Computed values

Ba4Sc4AsP3 in I4mm / MACE-MPA-0 (machine-learned potential) / volume 32.6 Å³ per atom
Ti3MoIn2 in P4/mmm / r2SCAN+SOC / volume 17.9 Å³ per atom
RuCd2 in P4/mmm, on the lattice of RuIn2 / HSE06 / lowest optical phonon at the zone centre (negative if imaginary) 79.96 cm⁻¹
orthorhombic TiNiSi in Pnma / GGA-PBEsol / density of states within about 0.4 eV of the Fermi level 0.533 states/eV per atom / shear modulus (Hill average) 111.9 GPa / Young's modulus (Hill average) 279.8 GPa / Poisson's ratio (Hill average) 0.250 / longitudinal speed of sound in a polycrystal 7.596 km/s / transverse speed of sound in a polycrystal 4.384 km/s
Zr2TaC2N in I4/mmm / BEEF-vdW / volume 12.2 Å³ per atom
BeCdSe2 in Pmc21 / PET-OMAD-S (machine-learned potential) / bulk modulus 61 GPa
fluorite-type PtAl2 / r²SCAN / volume 17.2 Å³ per atom; vs experiment: volume = 17.20 Å³/atom (diffraction)
Zn3GaAlO6 in R3m / MACE-MPA-0 (machine-learned potential) / volume 11.3 Å³ per atom
Pb3SnS4 in R-3m, at 4 gigapascals / SCAN / volume 24.3 Å³ per atom
MoBr6 in R-3, at 8 gigapascals / rVV10 / volume 23.7 Å³ per atom
Zr3CuAu2Ga3Sn3 in P-1 / HSE06 / volume 18.8 Å³ per atom
Pt5ZnAl2 in Cmmm / r²SCAN / formation energy -0.83 eV per atom
ZrNb3C2N2 in P3m1 / BEEF-vdW / volume 11.7 Å³ per atom
Ti5Mo3 in Cmmm / HSE06 / calculated band gap 0.00 eV; vs experiment: Ti0.625Mo0.375 (alloy, bcc, Im-3m): band gap = 0 eV (a metal, no gap)
SnSi6C in Pm / r²SCAN / shortest distance from Sn to its first shell of neighbours 2.541 Å / longest distance from Sn to its first shell of neighbours 2.616 Å
HfTaWMo in Pm / GGA-PBEsol / volume 17.1 Å³ per atom
ordered Sn0.25Si0.75 in P-4m2 / GW (G0W0@r2SCAN) / calculated band gap 0.76 eV
Hf4AuC2As in P-6m2 / r²SCAN / density 13.02 g/cm³ / mean distance to the nearest neighbour 2.435 Å / lattice constant a 3.367 Å / lattice constant c 13.12 Å / mean distance from the Hf site to its 3 nearest neighbours 2.314 Å
LaLuCu2O2S2 in P4mm / HSE06 / density 7.008 g/cm³ / mean distance to the nearest neighbour 2.316 Å / lattice constant a 3.880 Å / lattice constant c 8.455 Å / mean distance from the S site to its 4 nearest neighbours 2.414 Å
YNi3Cu2 in P6/mmm / HSE12s+SOC / density of states within about 0.2 eV of the Fermi level 0.404 states/eV per atom
GeSn2 in P3m1 / r2SCAN+SOC / density of states within about 0.4 eV of the Fermi level 0.110 states/eV per atom
Sc2Ga2AlN5 in R3m / MACE-MPA-0 (machine-learned potential) / lowest optical phonon at the zone centre (negative if imaginary) 79.21 cm⁻¹
LiZrPdIn in F-43m / PET-OMAD-S (machine-learned potential) / formation energy -0.58 eV per atom
ordered Mg0.75Hg0.25S in Cmmm / r2SCAN-L (remark: doubtful) / hole mass (harmonic mean over directions) 0.515 m_e
NbPtS3Se in P3m1 / rVV10 / volume 20.3 Å³ per atom
ZrTiSi in P-62m / GGA-PBEsol / elastic constant C33 200.6 GPa / elastic constant C44 108.7 GPa / Poisson's ratio (Hill average) 0.249 / longitudinal speed of sound in a polycrystal 6.997 km/s / transverse speed of sound in a polycrystal 4.043 km/s / elastic Debye temperature 518.0 K
PtCu2In in P4/mmm / GGA-PBEsol / elastic Debye temperature 281.9 K
TiSi3C4 in P3m1 / GGA-PBEsol / hole mass (harmonic mean over directions) 0.723 m_e / shear modulus (Hill average) 89.35 GPa / Young's modulus (Hill average) 234.0 GPa / elastic constant C11 415.5 GPa / elastic constant C12 111.3 GPa
MgZn2SSe2 in Imm2 / HSE06 / calculated band gap 2.90 eV
In2Ga2BAs5 in I-4m2, uniaxially strained by +3% along [110] / HISS / calculated band gap 0.82 eV
Ti2Mo2Se5Te3 in P3m1 / r2SCAN+rVV10 / lattice constant a 3.478 Å / lattice constant c 26.78 Å / density 6.306 g/cm³ / mean distance to the nearest neighbour 2.595 Å / shortest distance from Mo to its first shell of neighbours 2.556 Å / longest distance from Mo to its first shell of neighbours 2.720 Å
CaLaAlSi in Amm2 / r²SCAN / density of states within about 0.4 eV of the Fermi level 0.520 states/eV per atom / highest zone-centre vibration of the computed cell 333.9 cm⁻¹